HgCdSeTe (space group Pmm2)
functional: PBEsol+D3(BJ)
volume: 30.4 Å³/atom

As₂In₃P (space group #156)
functional: HSE
theoretical smallest direct gap: 0.478 eV
experiment: As2In3P (alloy, F-43m): band gap = 0.7 eV (0 K, transmission edge and photoluminescence)

Ga3AlPAs3 (space group Amm2), +0.8% uniaxial strain along [010]
functional: LDA
theoretical smallest direct gap: 0.847 eV

boron carbide (B₁₃C₂), (101̄0) biaxial strain, ε = +1.5%
functional: MACE-MPA-0 (machine-learned potential)
volume: 7.6 Å³/atom

CdPbSe2 (space group P4/mmm)
functional: LDA
elastic constant C33: 142.2 GPa
elastic constant C44: 20.50 GPa

Bi4OSe5, sheet
functional: r²SCAN
remark: doubtful
electron affinity: 4.70 eV

Hf₂N₆VZr₃ (space group #156)
functional: LDA
remark: doubtful: it includes the strain energy of another functional's geometry
energy of formation: -1.94 eV/atom

GaO₃Sc (space group #12)
functional: MACE-MPA-0 (machine-learned potential)
volume: 11.4 Å³/atom

BaSrF2Cl2 (space group Imma)
functional: GGA-PBE
volume: 22.4 Å³/atom

CoCuFe₂ (space group #65)
functional: MACE-MPA-0 (machine-learned potential)
shear modulus (Hill average): 62.19 GPa
Young's modulus (Hill average): 165.3 GPa
Poisson's ratio (Hill average): 0.329
longitudinal speed of sound in a polycrystal: 5.416 km/s
transverse speed of sound in a polycrystal: 2.735 km/s
elastic Debye temperature: 402.2 K

C₄Cr₄HfV (space group #12)
functional: r²SCAN
density of states within about 0.2 eV of the Fermi level: 0.664 states/eV per atom
spin polarisation near the Fermi level: 50.38 %
largest spin moment on one atom: 1.440 μB

As₂Ga₃Sb (space group #44), (100) biaxial strain, ε = -3%
functional: revPBE+D3(BJ)
volume: 24.0 Å³/atom

NbSSe (space group P-6m2), P-6m2 order with 5% unlike pairs
functional: GGA-PBEsol
remark: doubtful
density of states within about 0.4 eV of the Fermi level: 0.696 states/eV per atom

InMg₅ (space group #189), uniaxial [0001] strain of +0.75%
functional: GGA-PBE
lattice constant a: 5.543 Å
lattice constant c: 5.192 Å
density: 2.841 g/cm³
mean distance to the nearest neighbour: 3.186 Å
shortest distance from In to its first shell of neighbours: 3.188 Å
longest distance from In to its first shell of neighbours: 3.200 Å

S₂Se₂SnZr (space group #10)
functional: rev-vdW-DF2
lowest optical phonon at the zone centre (negative if imaginary): 34.25 cm⁻¹

In₆O₁₂W (space group #148), uniaxial [11̄00] strain of +0.5%
functional: HSE06@PBE
theoretical band gap: 3.57 eV

PbZnS2 (space group I4/mcm)
functional: GGA-PBE
energy of formation: -0.51 eV/atom

cadmium(II) oxide, isolated sheet
functional: HSE
remark: doubtful: the step to a band edge, which was taken from another method's bands, may not hold here
electron affinity: 4.18 eV

Fe₆Ge₆Ti (space group #191)
functional: optB88-vdW
net moment: 0.73 μB/atom

BaO₂Pd (space group #123)
functional: LDA
remark: doubtful
density of states within about 0.2 eV of the Fermi level: 0.467 states/eV per atom

ordered Zr₀.₅Ti₀.₅Se₂ (space group #119), uniaxial [100] strain of +3%
functional: PET-MAD-S 1.6 (machine-learned potential)
energy relative to the unstrained cell: 11.16 meV/atom
uniaxial stress, positive in tension: 4.656 GPa

MoO₅Zr (space group #31)
functional: GGA-PBE
energy of formation: -2.51 eV/atom

WGeSi (space group Cm), -3% uniaxial strain along [010]
functional: r²SCAN
longest distance from Si to its first shell of neighbours: 2.744 Å
mean transverse strain: 0.650 %

beryllium sulphate (space group #82)
functional: GW (G0W0@PBEsol)
theoretical smallest direct gap: 10.53 eV

ReS₂Se₂Sn (space group #156)
functional: LDA
density of states within about 0.2 eV of the Fermi level: 0.498 states/eV per atom

PtSe₂Te₂Ti (space group #164), at 2 GPa
functional: GGA-PBEsol
net moment: 0.00 μB/atom

Al₂N₃Y (space group #156)
functional: GGA-PBE
theoretical band gap: 2.13 eV

AlGa₄InN₆ (space group #8), (010) biaxial strain, ε = -2%
functional: GGA-PBEsol
mean electron mass: 0.18 m_e

RhCu3 (space group R-3m)
functional: PET-OMat-S (machine-learned potential)
energy of formation: 0.03 eV/atom

Cd₄S₃SnTe₂ (space group #107)
functional: SevenNet-l3i5 (machine-learned potential)
remark: doubtful: it relaxed to a cell whose proportions differ from the given one's by over 8%
lowest optical phonon at the zone centre (negative if imaginary): -57.58 cm⁻¹

Hg₂PbSeTe₂ (space group #44)
functional: r²SCAN
energy of formation: -0.23 eV/atom

PbTiO3 (space group P4mm)
functional: LDA
lowest optical phonon at the zone centre (negative if imaginary): 73.54 cm⁻¹